| Formula | Symmetry | Case | Method | Remark | Result | lab value |
|---|---|---|---|---|---|---|
| SrSnS₂ | Amm2 | - | rVV10 | doubtful: the gap is so narrow that the bands may be inverted | electron effective mass 0.15 electron masses | - |
| AgScInAl | Pmmm | +1.5% uniaxial strain along [010] | HSE06 | - | calculated band gap 0.00 eV | - |
| FePd8 | I4/mmm | spins ferromagnetic | r2SCAN | - | formation energy -0.11 eV per atom | - |
| TiRu2Ni3Al4 | P4mm | - | PBEsol | - | density of states within about 0.2 eV of the Fermi level 0.487 states/eV per atom | - |
| diyttrium carbide electride | - | +2.25% shear strain between [11-20] and [0001] | PBEsol | - | density of states within about 0.2 eV of the Fermi level 0.927 states/eV per atom; mean Fermi velocity 2.281 10⁵ m/s; energy relative to the unstrained cell 0.353 meV/atom; shear stress 0.261 GPa | - |
| hexagonal iron germanide | P6/mmm | -3% uniaxial strain along [0001] | r²SCAN-L | - | magnetic moment 0.73 μB per atom | FeGe (P213): net moment = 0.5 μB/atom (on a bulk sample) |
| Pt₇Ni₅ | Pmm2 | -1% biaxial strain in the (010) plane | HSE06 | - | magnetic moment 0.61 μB per atom | - |
| Pb₂Sn₂MgCdTe₆ | C2 | - | r2SCAN | - | calculated band gap 0.00 eV | - |
| Sc₂ZrTiCo₄ | P4/mmm | - | LDA | - | magnetic moment 0.20 μB per atom | - |
| LaCoH₅ | Immm | at 4 GPa | PET-OMat-S (machine-learned potential) | - | volume 8.4 Å³ per atom | - |
| AsSbSeTe₂ | R3m | - | vdW-DF-cx | doubtful: the gap is so narrow that the bands may be crossed or inverted | calculated smallest direct gap 0.136 eV | - |
| NaMg₂AlSeS₃ | Cm | -2% biaxial strain in the (010) plane | PET-OMat-S (machine-learned potential) | - | energy relative to the unstrained cell 2.831 meV/atom; mean in-plane stress, positive in tension -0.924 GPa | - |